Calculated properties

PET-MAD-S 1.6 (machine-learned potential) run on RbNa2As (space group Fm-3m) finished: formation enthalpy = -0.47 eV per atom
HSE06 hybrid DFT run on TlRbBi2S4 (space group C2) finished: formation enthalpy = -0.58 eV per atom
DFT-LDA run on MgSr5 (space group R32) (remark: doubtful: it includes the strain energy of another functional's geometry) finished: formation enthalpy = 0.08 eV per atom
DFT (PBEsol) run on Cs2MgPbTe4 (space group I-42m) finished: formation enthalpy = -0.67 eV per atom
DFT (PBEsol) run on SrTe2O6 (space group R3) (remark: doubtful: it includes the strain energy of another functional's geometry) finished: formation enthalpy = -1.29 eV per atom
PET-MAD-S 1.6 (machine-learned potential) run on RhAsS (space group P213) finished: formation enthalpy = -0.75 eV per atom
HSE06 hybrid DFT run on Ba3NbS9SrTa (space group P3m1) finished: formation enthalpy = -1.69 eV per atom
SCAN run on Heusler Co2FeSi (remark: doubtful: it includes the strain energy of another functional's geometry) finished: formation enthalpy = -0.49 eV per atom [observed: formation enthalpy -154 kJ/mol (powder, 298 K, high-temperature direct synthesis calorimetry)]
WC run on Mg2NbO6Sc (space group R3) (remark: doubtful: it includes the strain energy of another functional's geometry) finished: formation enthalpy = -3.08 eV per atom
AM05 run on TaMoGe2Si2 (space group Amm2) (remark: doubtful: it includes the strain energy of another functional's geometry) finished: formation enthalpy = -0.39 eV per atom
r2SCAN+D3(BJ) run on Ta2Nb3VC3 (space group P3m1) finished: formation enthalpy = -0.62 eV per atom
r2SCAN meta-GGA run on Al5As3InSb3 (space group P3m1) finished: formation enthalpy = -0.38 eV per atom
optB88-vdW run on Li2PbGeS3Se (space group Cm) finished: formation enthalpy = -0.96 eV per atom
PET-MAD-S 1.6+D3(BJ) (machine-learned potential) run on BiIn2Pt4SbTi4 (space group I-4) finished: formation enthalpy = -0.77 eV per atom
HSE06 hybrid DFT run on Ba4Bi4InTl3 (space group Cm) (remark: doubtful: it includes the strain energy of another functional's geometry) finished: formation enthalpy = -0.71 eV per atom
DFT (PBEsol) run on AlAsIn3P3 (space group Pmm2) finished: formation enthalpy = -0.27 eV per atom